Simulation summary

r2SCAN predicts that monoclinic ferrous pyrophosphate (Fe2P2O7) [C2/m, No. 12] has an atomic volume of 11.0 Å³ per atom. Experimentally, Fe2P2O7 (P21/c) has a volume of 11.11 Å³/atom (298 K, diffraction).